Calculated properties

Sc3GaAl2N6 (#8), +0.8% [001] uniaxial strain
functional: PET-MAD-S 1.6+D3(BJ) (machine-learned potential)
volume: 12 Å³/atom

C4H4GaI3N2 (#2), (010)-plane biaxial strain: -3.6%
functional: r2SCAN+D3(BJ)
volume: 18 Å³/atom
experiment: unstrained C4H4GaI3N2 (P-1): volume 19.56 Å³/atom (123 K, diffraction)

ScCr2Ge2 (#139), -1.5% biaxial (001) strain at constant perpendicular cell length
functional: GGA-PBEsol
net magnetic moment: 0.0 μB/atom

Al9Ga3N2 (#164)
functional: HSE06
lowest optical phonon at the zone centre (negative if imaginary): -155.7 cm⁻¹